Q: What does PBE give for NdFeAuSi3 [#187]?
A: The volume is 16.5 Å³/atom.

Task: estimate the PBEsol result for SeCrO6 [#103] (2.5 GPa).
Answer: volume 11.9 Å³/atom

Task: estimate the PBE+D3(BJ) result for TaW2MoS8 [P3m1] (+1.5% uniaxial strain along [1-100]).
Answer: volume 17.9 Å³/atom

Q: What does PBE give for AgAuCd2Sb2 [#160]?
A: The volume is 24.8 Å³/atom.

Task: estimate the PBEsol result for hexagonal YAlO3 [#194] (-1.6% uniaxial strain parallel to [1-100]).
Answer: volume 11.6 Å³/atom
Experimentally, unstrained YAlO3 (P63/mmc) has a volume of 12.34 Å³/atom (diffraction).

Q: What does PET-OMat-S (machine-learned potential) give for PbSnSSe [Pmm2] (-3% uniaxial strain along [001])?
A: The volume is 27.9 Å³/atom.

Task: estimate the PBE result for YNb [#221].
Answer: volume 23.5 Å³/atom

Q: What does PBEsol give for ZrTa4C5 [C2/m] (+2.4% biaxial strain in the (001) plane)?
A: The volume is 11.6 Å³/atom.

Task: estimate the PET-OMat-S (machine-learned potential) result for TiNb3O8 [#71] (16 GPa).
Answer: volume 11.2 Å³/atom

Task: estimate the PET-OMAD-S (machine-learned potential) result for ordered CsCl0.8I0.2 [#123].
Answer: volume 41.8 Å³/atom

Task: estimate the PET-OMAD-S (machine-learned potential) result for anti-NiAs-type NbN (+1% uniaxial strain parallel to [0001]).
Answer: volume 10.5 Å³/atom
When unstrained NbN (P63/mmc) is measured, the volume is 10.55 Å³/atom (diffraction).

Task: estimate the SevenNet-0 (machine-learned potential) result for Sr2CaO3 [#164] (+1.2% (0001) biaxial strain).
Answer: volume 16.7 Å³/atom